KGdPdO3 (C2/m): theory against experiment

### Volume
| source | value | notes |
|---|---|---|
| PBE+U | 15.67 Å³/atom | calculated |
| r²SCAN | 15.08 Å³/atom | calculated |
| PET-OMat-S (machine-learned potential) | 15.65 Å³/atom | calculated |
| PBEsol | 14.82 Å³/atom | calculated |
| r²SCAN+rVV10 | 14.8 Å³/atom | calculated |
| HSE06 | 15.17 Å³/atom | calculated |
| expt. | 15.04 Å³/atom | 294 K, diffraction |